Simulation summary

r²SCAN run on Sn2Ga2Se5 (#33) finished: net magnetization = 0.00 Bohr magnetons per atom
r²SCAN run on Cu2ZnGeSe4 (I-4), temperature: 300 finished: largest principal value of the r2SCAN BTE lattice thermal conductivity tensor at 300 K = 6.41 W m⁻¹ K⁻¹, direction-averaged phonon thermal conductivity of the isotopically pure crystal at 300 K from the Boltzmann transport equation with r2SCAN = 6.46 W m⁻¹ K⁻¹, four-phonon (4ph) share of scattering among the phonons responsible for heat transport at 300 K from the Peierls–Boltzmann equation in r2SCAN = 12.7 %, thermal-conductivity-weighted median phonon mean free path at 300 K from r2SCAN BTE calculations = 176.0 nm, r2SCAN-BTE κl ∥ a at 300 K = 6.41 W m⁻¹ K⁻¹, lattice thermal conductivity along the b axis at 300 K (BTE, r2SCAN) = 6.41 W m⁻¹ K⁻¹; vs measured: Cu2ZnGeSe4 (phase not stated): thermal conductivity = 3.21 W/(m K) (300 K)
linear response in r2SCAN run on BaRh2Zn3 (P6/mmm), spin-orbit: if heavy finished: λ = 0.23
r²SCAN run on Na2Se2O7 (P-1) finished: modulus of rigidity (G) = 16 GPa, elastic modulus = 40 GPa
derived from displacements and Berry phases for the dielectric response (r2SCAN+U) run on Mn3Na4Sb2O10 (#2) finished: lowest IR-active phonon frequency = 38 cm-1
r2SCAN+rVV10 run on MnRaS2 (#63) finished: formation energy = -1.76 eV atom⁻¹
r2SCAN+U+rVV10 run on Co3Li2O6 (#9) finished: calculated minimum vertical gap between the valence and conduction bands = 1.54 eV
r2SCAN+rVV10 run on FeTi4 (#87) finished: atomic volume = 15.4 Å3/atom
anisotropic Eliashberg theory in r2SCAN run on Rh7Sc4As6 (#229) finished: anisotropic Eliashberg Tc (r2SCAN) = 0.8 K
r²SCAN run on Al2KGe2 (#139) finished: formation energy = -0.18 eV atom⁻¹
r²SCAN run on Y5MgIn3 (P63/mcm) (remark: the magnetic order is undecided) finished: net magnetization = 0.12 Bohr magnetons per atom
r²SCAN run on L10 platinum manganese finished: bulk modulus K = 182 GPa
linear response in r2SCAN run on Cu4Sr3Ge4 (#71) finished: λ = 0.42
r²SCAN run on CaTe3O8 (#84) finished: crystal density = 5.93 g/cm^3, signed distance to the hull of all other phases (positive above) = 20 meV/atom, E_coh per atom = 4.15 eV atom⁻¹; vs measured: CaTe3O8 (carlfriesite, C2/c): density = 5.699 g/cm³ (calculated from cell, X-ray)
Boltzmann equation in the hybrid HSE06 run on Ag2CuGeO4 (C2/m), temperature: 300 finished: mean relative phonon linewidth at 300 K (BTE, HSE06) = 1.23 %, relative coherence contribution to the lattice thermal conductivity at 300 K (BTE, HSE06) = 1.50 %
GGA-PBEsol run on Y3LiTe4 (#139) finished: atomic volume = 27.7 Å3/atom
r²SCAN run on RuLa2Ba (#166) (remark: the magnetic order is undecided) finished: maximum local magnetic moment = 0.13 μB, spontaneous magnetization = 0.01 T, magnitude of the spin polarisation P at the Fermi energy = 42 %
r²SCAN run on IrSi (iridium monosilicide) (#198) finished: modulus of rigidity (G) = 95 GPa, elastic modulus = 255 GPa
HSE06 with spin-orbit coupling where it matters, over all directions run on cubic zinc telluride finished: effective mass of electrons = 0.12 m0; vs measured: electron mass = 0.13 m_e
r²SCAN run on In8CoSc2 (#123), (101)-oriented surface, NM calculation finished: electron work function = 4.01 eV
r2SCAN+rVV10 run on AlCu2BS4 (#82) finished: crystal density = 3.81 g/cm^3, signed distance to the hull of all other phases (positive above) = 12 meV/atom, E_coh per atom = 4.52 eV atom⁻¹
r2SCAN with independent particles and HSE06's gap, where absorption reaches 1 per μm run on ZnInAlO4 (Cmcm) (remark: by direct transitions alone, 0.48 eV above the indirect gap) finished: photon energy at α = 1 × 10⁴ cm⁻¹ = 3.83 eV
r2SCANh run on Mg2Ge3O8 (C2/m) finished: atomic volume = 10.2 Å3/atom
r²SCAN run on AuAgO2 (#12), temperature: 300 finished: κL along c at 300 K (r2SCAN-BTE) = 6.11 W m⁻¹ K⁻¹